{"formula": "LaOBiTe2", "sg": "P4/nmm", "xc": "MACE-MPA-0 (machine-learned potential)", "formation energy [eV atom⁻¹]": -1.6}
{"formula": "Hg2SeTe", "sg": "R3m", "xc": "PET-MAD-S 1.6 (machine-learned potential)", "average volume per atom [Å3/atom]": 33}
{"formula": "Ti2CN", "sg": "P4/mmm", "case": "neutral vacancy on the N sublattice, 32 atoms per supercell", "xc": "GGA-PBEsol", "density of states within about 0.4 eV of the Fermi energy [states/eV per atom]": 0.297}
{"formula": "WSeTe", "sg": "Pm", "case": "neutral W interstitial, 24-atom supercell, referenced to the pure elements", "xc": "optB88-vdW", "remark": "doubtful: it includes the strain energy of another functional's geometry", "E_form [eV]": 5.2}
{"formula": "YRh2Si2", "sg": "I4/mmm", "case": "(100) surface, 4.0 Å film", "xc": "LDA", "remark": "doubtful", "density of states within about 0.2 eV of the Fermi energy [states/eV per atom]": 0.729}
{"formula": "marcasite FeS2", "sg": "Pnnm", "case": "neutral Fe vacancy, 48-atom cell", "xc": "r²SCAN", "avg. 1NN radial relaxation around the defect (+ outward, − inward) [Å]": 0.054, "maximum displacement of a host atom from its unrelaxed position [Å]": 0.081}
{"formula": "ordered CdS0.25Se0.75", "sg": "P3m1", "case": "neutral vacancy on the S sublattice, 32-atom supercell, referenced to the pure elements", "xc": "PET-OMat-S (machine-learned potential)", "E_form [eV]": 2.6}
{"formula": "alpha-Ga2O3", "sg": "R-3c", "case": "(0001) surface, 6.7 Å film", "xc": "r²SCAN", "surface formation energy [J/m^2]": 1.2}
{"formula": "ordered PtCoGa1.5Al1.5", "sg": "Pm", "xc": "r²SCAN", "density of states within about 0.4 eV of the Fermi energy [states/eV per atom]": 0.475}
{"formula": "TaAs", "sg": "I41md", "case": "(110) surface, 3.6 Å film", "xc": "r²SCAN", "surface formation energy [J/m^2]": 1.8}
{"formula": "beta-Y2Si2O7", "sg": "C2/m", "xc": "LDA", "calculated widest band gap in the vicinity of the Fermi level [eV]": 4.713, "calculated energy of the lowest unoccupied state relative to the highest occupied state [eV]": 4.713}
{"formula": "ordered Al0.75Ga0.25P", "sg": "P-43m", "xc": "GFN1-xTB (tight binding)", "incompressibility [GPa]": 64}
{"formula": "ordered Sn0.5Si0.25Ge0.25O2", "sg": "Immm", "xc": "GGA-PBE", "effective mass of electrons [m0]": 0.21}
{"formula": "(10-10) hexagonal GaN surface", "case": "5.6 Å thick", "xc": "HSE06@PBE", "calculated band gap Eg [eV]": 2.9, "observed": "bulk GaN (wurtzite, P63mc): band gap 3.5 eV (300 K)"}
{"formula": "LiOH", "case": "neutral vacancy on the H sublattice in a sheet, 24 atoms per supercell", "xc": "SCAN", "remark": "doubtful", "ionisation energy [eV]": 5.7}
{"formula": "fcc Pd", "xc": "r²SCAN", "average volume per atom [Å3/atom]": 15, "observed": "volume 14.71 Å³/atom (diffraction)"}
{"formula": "Pt2Ni3", "sg": "C2/m", "case": "(100) surface, 11.2 Å film", "xc": "GGA-PBE", "density of states within about 0.2 eV of the Fermi energy [states/eV per atom]": 1.581, "near-EF spin polarization [%]": -68.87, "largest local spin magnetic moment μ_spin [μ_B]": 0.841}
{"formula": "Cd2Zn2Se3Te", "sg": "Cm", "xc": "PBE+D3", "calculated band gap Eg [eV]": 0.4}
{"formula": "TiMoS4", "sg": "Cm", "case": "free-standing 2D crystal, 1-layer slab", "xc": "GGA-PBE", "calculated band gap Eg [eV]": 0.0}
{"formula": "AlTaTe4", "sg": "P2/m", "case": "sheet, 2 layers", "xc": "PBE+D3(BJ)", "remark": "doubtful: the k-mesh, or the interpolation on it, may be too coarse", "density of states within about 0.2 eV of the Fermi energy [states/eV per atom]": 0.265}
{"formula": "(010) AgCuS2 surface", "sg": "P2_1/c", "case": "7.2 Å thick", "xc": "PBE+D3(BJ)", "E_vac − EF [eV]": 5.2}
{"formula": "(001) MnAs surface", "sg": "Pnma", "case": "8.9 Å thick", "xc": "GGA-PBEsol", "E_vac − EF [eV]": 4.7}
{"formula": "HfSnS4", "sg": "Imma", "xc": "rev-vdW-DF2", "mh* (harmonic average over directions) [m0]": 0.322}
{"formula": "ScTiCo4", "sg": "F-43m", "xc": "GGA-PBEsol", "density of states within about 0.4 eV of the Fermi energy [states/eV per atom]": 1.328, "near-EF spin polarization [%]": -33.30, "largest local spin magnetic moment μ_spin [μ_B]": 0.857}
{"formula": "(100) VNbO4 surface", "sg": "I-4m2", "case": "5.8 Å thick", "xc": "GGA-PBEsol", "density of states within about 0.2 eV of the Fermi energy [states/eV per atom]": 0.308, "near-EF spin polarization [%]": 41.06, "largest local spin magnetic moment μ_spin [μ_B]": 1.374}
{"formula": "(11-20) Hf4CN3 surface", "sg": "R-3m", "case": "6.4 Å thick", "xc": "revPBE", "E_vac − EF [eV]": 2.8}
{"formula": "(010) K2NaAlAs2 surface", "sg": "Ibam", "case": "7.6 Å thick", "xc": "GGA-PBE", "electron affinity (EA) [eV]": 1.3}
{"formula": "ordered Ta0.5Nb0.5N", "sg": "Imm2", "xc": "SevenNet-0 (machine-learned potential)", "GH [GPa]": 152.5, "modulus of elasticity (Hill average) [GPa]": 396.2, "Poisson's ratio from the Hill-averaged bulk and shear moduli": 0.299}
{"formula": "MgCu2O3", "sg": "Pmmn", "xc": "MACE-MPA-0 (machine-learned potential)", "average volume per atom [Å3/atom]": 10, "observed": "volume 9.94 Å³/atom (diffraction)"}
{"formula": "SnSTe", "sg": "Pm", "case": "free-standing 2D crystal, 1-layer slab", "xc": "LDA", "density of states within about 0.2 eV of the Fermi energy [states/eV per atom]": 0.318}
{"formula": "GaAl3As4", "sg": "P1", "xc": "GGA-PBEsol", "lattice constant a [Å]": 4.014, "b [Å]": 6.952, "lattice parameter c [Å]": 6.953}
{"formula": "TiNbC", "sg": "P3m1", "case": "Zr incorporated on the Nb sublattice, sublattice concentration 1/9", "xc": "MACE-MPA-0 (machine-learned potential)", "ΔE_sub [eV]": 0.2}